Task: estimate the r2SCAN with the coupling to phonons result for orthorhombic Cu₂Al in Cmcm, #63.
Answer: Sommerfeld coefficient γ in r2SCAN 2.50 mJ/(mol K²)

Task: estimate the Meep, on r2SCAN result for orthorhombic BaMg₄Si₂ in Cmmm, #65.
Answer: wire-grid extinction ratio at 193 nm 3.7 dB and wire-grid transmittance at 193 nm 22 %

Q: What does HSEsol give for rhombohedral potassium tetraselenoantimonate in R3c, #161?
A: The volume is 31.7 Å³ per atom.
In experiments on it, the volume is 31.74 Å³/atom (diffraction).

Task: estimate the DFT-HSE06 result for Mg2ScSbO6 in R3.
Answer: calculated least direct gap 5.79 eV and calculated band gap with spin-orbit coupling 5.71 eV

Q: What does DFT-r2SCAN give for cubic Ti₂VPd in Fm3̄m, #225?
A: The largest atomic moment is 1.77 μB, the magnetisation is 0.23 T, the size of the spin polarisation at Fermi level is 36 % and the lead of parallel spins over the best other order is 95 meV per magnetic atom.

Q: What does DFT-PBEsol give for kotulskite (PdTe) in P63/mmc?
A: The shear modulus is 24 GPa and the Young's modulus is 67 GPa.

Task: estimate the DFT-HSE06 result for hexagonal W₃MoS₈ in P6̄m2, #187.
Answer: calculated least direct gap 1.87 eV
In the lab, Mo0.25W0.75S2 (alloy, P63/mmc) shows a band gap of 2.27 eV (1 layer, 300 K, scanning tunnelling spectroscopy).

Task: estimate the optB86b-vdW result for trigonal GeSb₄S₄ in P3̄m1, #164.
Answer: net moment 0.00 μB per atom

Task: estimate the r2SCAN's bands and phonons, by Fröhlich's formula result for MgZn3Te4 in I-42m.
Answer: Fröhlich coupling α of the more strongly coupled carrier, with r2SCAN's phonons 0.7

Task: estimate the DFT-r2SCAN result for cubic Na₆MgBr₈(311) in Fm3̄m, #225.
Answer: surface energy 0.29 J/m²

Task: estimate the DFT-HSE06 result for β-Sr2SiO4 in P21/c.
Answer: calculated least direct gap 6.35 eV, density 4.51 g/cm³ and energy above competing phases -51 meV/atom
In the lab, Sr2SiO4 (phase not stated) shows a density of 4.5 g/cm³.

Q: What does DFT-r2SCAN give for Heusler Ni2MnSn in Fm-3m?
A: The net moment is 1.11 μB per atom.
Experiment gives it a saturation moment per atom of 1.02 μB.

Q: What does PBEsol, for the best-conducting or the mean polarisation give for tetragonal ScZr₂In in I4/mmm, #139 (wavelength: 555, thickness: 200) (remark: above a zero of ε1 at 1.64 eV that is too damped to count)?
A: The energy of the lowest plasmon for the best-conducting or the mean polarisation is 14.55 eV.

Q: What does DFT-HSE06 give for BaSrTa2O7 in Immm?
A: The volume is 14.4 Å³ per atom.
Experimentally, BaSrTa2O7 (Immm) has a volume of 14.35 Å³/atom (diffraction).

Task: estimate the DFT-r2SCAN result for monoclinic Ba₃MoO₆ in P2₁/c, #14.
Answer: depth of absorption at 30.4 nm by TDDFT 22.0 nm, depth of absorption at 58.4 nm by TDDFT 6.5 nm, reflectance at 30.4 nm by TDDFT 0.79 % and reflectance at 58.4 nm by TDDFT 10.4 %

Task: estimate the Boltzmann equation in the hybrid HSE06 result for Rb2TiSi3O9 in P63/m (temperature: 300).
Answer: mean lattice thermal conductivity at 300 K by the Boltzmann equation in HSE06 2.57 W/(m K), lattice thermal conductivity in HSE06 at 300 K in the worst direction 2.24 W/(m K), ratio of the best direction's lattice thermal conductivity to the worst's at 300 K by the Boltzmann equation in HSE06 1.44, mean width of the phonons, as a share of their frequency, at 300 K by the Boltzmann equation in HSE06 2.47 % and share of the lattice thermal conductivity that is tunnelling between modes at 300 K by the Boltzmann equation in HSE06 21.96 %

Q: What does r2SCAN+U give for tetragonal LiNi₄O₅ in I4/m, #87?
A: The density is 6.06 g/cm³, the energy above competing phases is 20 meV/atom and the states at Fermi level is 0.15 per eV per atom.

Task: estimate the r2SCAN+U+rVV10 result for monoclinic CsCoO₂ in P2₁/c, #14.
Answer: net moment 0.00 μB per atom

Q: What does perturbation theory (r2SCAN) give for ZnGeAsP in Cc (temperature: 300, bands: hse06, carriers: holes, doping: 19)?
A: The electronic permittivity, as AMSET was given it is 11.8.

Q: What does DFT-r2SCAN give for rhombohedral Mg₃CdS₄(011̄8) in R3̄m, #166?
A: The surface energy is 0.46 J/m².

Task: estimate the r2SCAN+rVV10 result for orthorhombic Mn₈Ge in Fmmm, #69.
Answer: energy of formation -0.06 eV per atom

Q: What does the Bethe-Salpeter equation (on r2SCAN's bands) give for Ca2GeS4 in Pnma?
A: The binding energy of the lowest singlet exciton by the Bethe-Salpeter equation is 0.657 eV, the height of the lowest singlet exciton above the lowest triplet is 198.3 meV, the best-polarised oscillator strength of the first bright exciton is 0.4 per nm³, the total oscillator strength of the first bright exciton is 0.14 per nm³, the separation of the lowest singlet from the first that isn't dark is 0.000 meV and the height of the first bright exciton above the lowest singlet is 352 meV.

Task: estimate the r2SCANh result for orthorhombic tetraindium triselenide in Pnnm, #58.
Answer: volume 28.7 Å³ per atom

Task: estimate the DD-RSH-CAM with spin-orbit coupling result for stannite Cu2ZnGeS4 in I-42m.
Answer: calculated excess of the least direct gap over the band gap by DD-RSH-CAM 0.00 eV

Task: estimate the r2SCAN with spin-orbit coupling result for Mg2CdTe3 in I-4m2.
Answer: inversion energy by r2SCAN (negative if inverted) 2.12 eV

Task: estimate the DFT-HSE06 result for zinc-blende ZnS.
Answer: lattice thermal conductivity in its best direction at 300 K by the Boltzmann equation in HSE06 35.36 W/(m K)

Q: What does DFT-PBEsol give for orthorhombic Sc₃Au in Cmcm, #63?
A: The energy of formation is -0.43 eV per atom.

Task: estimate the DFT-r2SCAN result for SrPtGe2 in Cmcm.
Answer: energy of formation -0.72 eV per atom

Q: What does DFT-r2SCAN give for kesterite Cu₂BeSnSe₄?
A: The density is 5.50 g/cm³, the energy above competing phases is 18 meV/atom and the cohesive energy is 3.60 eV/atom.

Task: estimate the DFT-HSE06 result for PbVO3 in P4mm (temperature: 300).
Answer: share of the heat-carrying phonons' scattering that is by four-phonon collisions at 300 K by the Boltzmann equation in HSE06 9.7 % and free path beyond which half of the heat is carried at 300 K by the Boltzmann equation in HSE06 84.3 nm

Q: What does Boltzmann equation in PET-OMAD, on a structure that the potential relaxed and DFT didn't give for rhombohedral ZnIn₂SnO₆ in R3, #146 (temperature: 300)?
A: The mean lattice thermal conductivity at 300 K by the Boltzmann equation in a learned potential is 5.82 W/(m K), the lattice thermal conductivity in its best direction at 300 K by the Boltzmann equation in a learned potential is 6.14 W/(m K), the lattice thermal conductivity in its worst direction at 300 K by the Boltzmann equation in a learned potential is 5.18 W/(m K), the ratio of the best direction's lattice thermal conductivity to the worst's at 300 K by the Boltzmann equation in a learned potential is 1.18, the mean lattice thermal conductivity with one isotope of each element at 300 K by the Boltzmann equation in a learned potential is 5.86 W/(m K) and the mean width of the phonons, as a share of their frequency, at 300 K by the Boltzmann equation in a learned potential is 2.36 %.

Task: estimate the DFT-HSE06 result for tetragonal Si₂BP in P4̄m2, #115.
Answer: energy of formation -0.18 eV per atom